r²SCAN gives A15 V3Sb in Pm-3n a magnetic moment of 0.00 Bohr magnetons per atom.

r2SCAN, quasi-harmonic to first order gives BaNaO6Ta2 in No. 123 a direction-averaged linear expansion coefficient αL(300 K) computed with the r2SCAN functional of 6.1 ppm/K, an average linear thermal expansion coefficient from 300 to 1000 K calculated with r2SCAN of 7.2 ppm/K, an average Grüneisen parameter at room temperature (r2SCAN) of 1.41 and a r2SCAN thermal pressure coefficient at room temperature of 3.63 MPa/K.

r2SCAN+rVV10 predicts that RbF·H2O in No. 64 has a heat of formation of -1.81 eV per atom.

r2SCAN+U predicts that Li2Ni3F8 in P63mc has a volume per atom of 10.8 Å³ per atom.

r²SCAN gives Cl11Li3Zr6 in No. 164 a volume per atom of 21.0 Å³ per atom.

r²SCAN gives Be3Ir in No. 139 a magnetic moment of 0.00 Bohr magnetons per atom.

GGA-PBE predicts that InMgRh in No. 47 has a magnetic moment of 0.00 Bohr magnetons per atom.

GGA-PBE predicts that Hf4IN5 in No. 164 has a magnetic moment of 0.00 Bohr magnetons per atom.

r2SCANh gives Bi2CsIO3 in No. 160 a heat of formation of -1.33 eV per atom.

GGA-PBE gives GeMnY in No. 62 a D_calc of 6.18 g/cc, a formation energy with respect to competing phases of 73 meV per atom, a cohesion energy of 4.47 eV per atom and a density of states at the Fermi energy of 0.92 per eV per atom.

HSEsol predicts that BaO4PTl in No. 62 has a heat of formation of -2.49 eV per atom.

r²SCAN gives GdMg4Pd2Ag3 in I4/m a D_calc of 7.11 g/cc, a formation energy with respect to competing phases of 45 meV per atom, a cohesion energy of 3.16 eV per atom and a density of states at the Fermi energy of 0.33 per eV per atom.

r²SCAN gives Cu2Na2O6Te in No. 12 a D_calc of 4.88 g/cc, a formation energy with respect to competing phases of -8 meV per atom and a cohesion energy of 3.94 eV per atom.

DD-r2SCANH with spin-orbit coupling predicts that Cs2F6InSc in No. 225 has a lowest direct band-to-band transition energy minus band gap in DD-r2SCANH of 0.26 eV.

HSE gives LiAl(SO4)2 (lithium aluminium sulfate) in No. 5 a computed band gap of 7.69 eV.

GGA-PBE gives rock-salt mercuric sulfide a volume per atom of 21.6 Å³ per atom. In the lab, HgS (F-43m) shows a volume of 25.05 Å³/atom (diffraction).